Computed values

IrCoSi4 [P4/mmm, No. 123]
functional: SevenNet-l3i5 (machine-learned potential)
remark: doubtful: it relaxed to a cell whose proportions differ from the given one's by over 8%
E_form: -0.52 eV/atom

Cu2NiSn [Fm-3m, No. 225]
functional: SevenNet-l3i5 (machine-learned potential)
E_form: 0.02 eV/atom
experimental value: Cu2NiSn (alloy, Fm-3m): formation enthalpy = -0.1461 eV/atom (298 K, tin solution drop calorimetry)

ordered Sn0.5Ge0.5Se [Pmn2_1, No. 31]
functional: DFT (r2SCAN)
remark: doubtful: it includes the strain energy of another functional's geometry
E_form: -0.30 eV/atom

Ge2VSbS5 [P3m1]
functional: DFT (LDA)
E_form: -0.47 eV/atom

ordered Mg0.5Hg0.5Se [P-6m2, No. 187]
functional: PET-OMat-S (machine-learned potential)
remark: doubtful: it includes the strain energy of another functional's geometry
E_form: -0.60 eV/atom

AuSbS2 [P3m1, No. 156]
functional: DFT-PBEsol
E_form: 0.08 eV/atom

ordered Ca0.5Sr0.5HfO3 [P4/mmm, No. 123]
functional: revTPSS
remark: doubtful: it includes the strain energy of another functional's geometry
E_form: -3.33 eV/atom

ScInN2 [P3m1]
functional: SCAN
remark: doubtful: it includes the strain energy of another functional's geometry
E_form: -0.99 eV/atom

La2YLuO6 [P3m1]
functional: DFT-PBE
E_form: -3.46 eV/atom

MgZn5S3Se3 [P3m1, No. 156]
functional: DFT-PBE
E_form: -0.85 eV/atom

bismuth telluride [R-3m, No. 166]
functional: PET-OMat-S+D3(BJ) (machine-learned potential)
E_form: -0.22 eV/atom
experimental value: formation enthalpy = -77.4 kJ/mol (298 K)

MnCuPtGa [F-43m, No. 216]
functional: PET-OMat-S (machine-learned potential)
E_form: -0.31 eV/atom

epsilon-tantalum nitride [P-62m, No. 189]
functional: DFT-PBE
remark: doubtful: it includes the strain energy of another functional's geometry
E_form: -1.18 eV/atom
experimental value: TaN (phase not stated): formation enthalpy = -243.3 kJ/mol (298 K)

IGZO [R3m, No. 160]
functional: DFT-PBEsol
E_form: -1.72 eV/atom

NaLaTi2O6 [P4/mmm]
functional: DFT-PBEsol
E_form: -3.13 eV/atom

Zn2Sn2C3 [R3m, No. 160]
functional: DFT-PBE
remark: doubtful: it includes the strain energy of another functional's geometry
E_form: 0.94 eV/atom

hafnium silicate [Cmmm, No. 65]
functional: MACE-MPA-0+D3(BJ) (machine-learned potential)
E_form: -3.19 eV/atom
experimental value: HfSiO4 (hafnon (zircon structure), I41/amd): formation enthalpy = -2050.6 kJ/mol (298 K, drop solution calorimetry)

LaTiFe4Si4 [C2/m]
functional: DFT-PBEsol
remark: doubtful: it includes the strain energy of another functional's geometry
E_form: -0.53 eV/atom

GeTiO4 [Cmmm, No. 65]
functional: DFT-PBE
E_form: -2.30 eV/atom

nickel monosilicide [Fm-3m, No. 225]
functional: MACE-MPA-0 (machine-learned potential)
E_form: 0.00 eV/atom
experimental value: NiSi (Pnma): formation enthalpy = -0.444 eV/atom (298 K, listed as formation energy)

cesium dichloroiodide [R-3m, No. 166]
functional: DFT-PBE
E_form: -1.40 eV/atom
experimental value: formation enthalpy = -511 kJ/mol (powder, reaction calorimetry with aqueous silver nitrate)

CoNi3Si4 [R3, No. 146]
functional: optB88-vdW
remark: doubtful: it includes the strain energy of another functional's geometry
E_form: -0.34 eV/atom

ordered MgCu2S1.5Se1.5 [P3m1, No. 156]
functional: DFT (r2SCAN)
E_form: -0.58 eV/atom

ordered CoPS1.5Se1.5 [R3, No. 146]
functional: rev-vdW-DF2
E_form: -0.29 eV/atom

TaNbWC3 [Imm2, No. 44]
functional: DFT (LDA)
remark: doubtful: it includes the strain energy of another functional's geometry
E_form: -0.38 eV/atom

18H-silicon carbide
functional: PET-OMAD-S+D3(BJ) (machine-learned potential)
E_form: -0.31 eV/atom
experimental value: SiC (phase not stated): formation enthalpy = -65.3 kJ/mol (298 K)

ordered PtGe0.25Si0.75 [Pmn2_1, No. 31]
functional: SevenNet-l3i5 (machine-learned potential)
E_form: -0.63 eV/atom

Fe2CoNi2 [I4mm, No. 107]
functional: PET-OMat-S (machine-learned potential)
E_form: 0.01 eV/atom

HgSn2ZnSe4 [P4/nmm]
functional: DFT (r2SCAN)
remark: doubtful: it includes the strain energy of another functional's geometry
E_form: -0.16 eV/atom

TiP-type zirconium monoarsenide [P6_3/mmc, No. 194], started as P63/mmc
functional: DFT-PBE
E_form: -1.16 eV/atom

IrCuAl4 [P4/mmm]
functional: DFT-PBE
remark: doubtful: it includes the strain energy of another functional's geometry
E_form: -0.34 eV/atom

TaTi2CoSi4 [Pmmm, No. 47]
functional: PET-OMat-S (machine-learned potential)
E_form: -0.36 eV/atom